compound & space group & case & method & calculated energy band gap [eV] & observed \\
\hline
InSe & R3m & sheet, 3 layers & LDA & 0.67 & InSe (layered, R3m): band gap = 1.25 eV (few layers, 300 K, photocurrent spectroscopy) \\
β-gallium(III) oxide(001) & No. 12 & 22.6 Å film & HSE06@PBE & 2.91 & bulk Ga2O3 (β, C2/m): optical gap = 4.7 eV (single crystal, (001) face, UV transmission) \\
CdZn & P-6m2 & (11-20) surface, 10.2 Å film & PW91 & 0.00 & - \\
rocksalt strontium oxide & No. 225 & - & HSE06@PBE & 5.04 & band gap = 5.7 eV \\
Ba$_{2}$ZrPbO$_{6}$ & No. 123 & - & r2SCAN & 0.87 & - \\
TiZrN$_{2}$ & No. 123 & - & optB88-vdW & 0.00 & - \\
HfZrS$_{2}$Se$_{2}$ & No. 8 & - & HSE06@PBE & 1.28 & - \\
rocksalt gallium nitride & No. 225 & - & LDA & 0.41 & GaN (hexagonal, P63mc): band gap = 3.36 eV (300 K) \\
Ga$_{2}$Al$_{2}$Sb$_{3}$As & No. 42 & - & HSE06@PBE & 0.79 & - \\
NiAg2Al3 & P4/mmm & (110) surface, 6.3 Å film & r2SCAN & 0.00 & - \\
AlSe & C2/m & sheet, 5 layers & HSE06@PBE & 1.98 & - \\
SnSi$_{5}$ & No. 11 & - & GW (G0W0 from PBE) & 0.67 & - \\
zinc-blende GaBi & F-43m & (110) surface, 4.5 Å film & PBEsol & 0.63 & - \\
Zn$_{4}$Se$_{2}$TeS(100) & No. 121 & 8.5 Å film & HSE06@PBE & 1.20 & - \\
BiSbSeTe$_{2}$ & No. 160 & freestanding sheet, 3 layers & HSE06 & 0.51 & - \\
AlB$_{2}$N$_{3}$ & No. 44 & - & LAK & 4.02 & - \\
HfSnS2Se2 & Pm & - & r2SCAN & 0.00 & - \\
PbSn$_{3}$O$_{4}$ & No. 25 & - & PBE+D3(BJ) & 0.25 & - \\
lithium metatitanate (Li$_{2}$TiO$_{3}$) & No. 71 & - & PBEsol+U & 2.52 & - \\
CoNiZrTiO$_{6}$ & No. 146 & - & PBEsol & 0.24 & - \\
Al5As2PSb2 & C2 & - & PBE & 1.25 & - \\
CsKSnCl$_{6}$ & No. 216 & - & PBE & 2.47 & - \\
InAlN$_{2}$ & No. 156 & - & HSE06@PBE & 2.06 & Al0.5In0.5N (alloy, wurtzite, P63mc): optical gap = 2.56 eV (film, sputtered on sapphire, degenerate n-type 10^20-10^21 cm-3, Burstein-Moss shifted) \\
SnGeSSe & Pmc21 & (110) surface, 11.7 Å film & PBE & 0.84 & - \\